Simulation summary

In experiments on Mg0.5Zn0.5O (alloy, P63mc), the band gap is 4.5 eV (film). When ordered Mg0.5Zn0.5O (No. 115) (+1.5% [100]/[001] shear strain) is calculated with HSE06@PBE, the computed smallest direct gap is 3.588 eV.

When Sn7ZnSe8 (Cm) is calculated with r²SCAN, the computed smallest direct gap is 0.595 eV.

In the lab, unstrained TiO2 (anatase, I41/amd) shows a smallest direct gap of 3.98 eV (experiment quoted from earlier work). We ran LDA on TiO2 (No. 180) (+4.5% [1-100]/[11-20] shear strain) and found that its computed smallest direct gap is 3.438 eV.

We ran BLYP on ThTi2O6 (C2/c) (+1% uniaxial strain along [010]) and found that its computed smallest direct gap is 3.365 eV.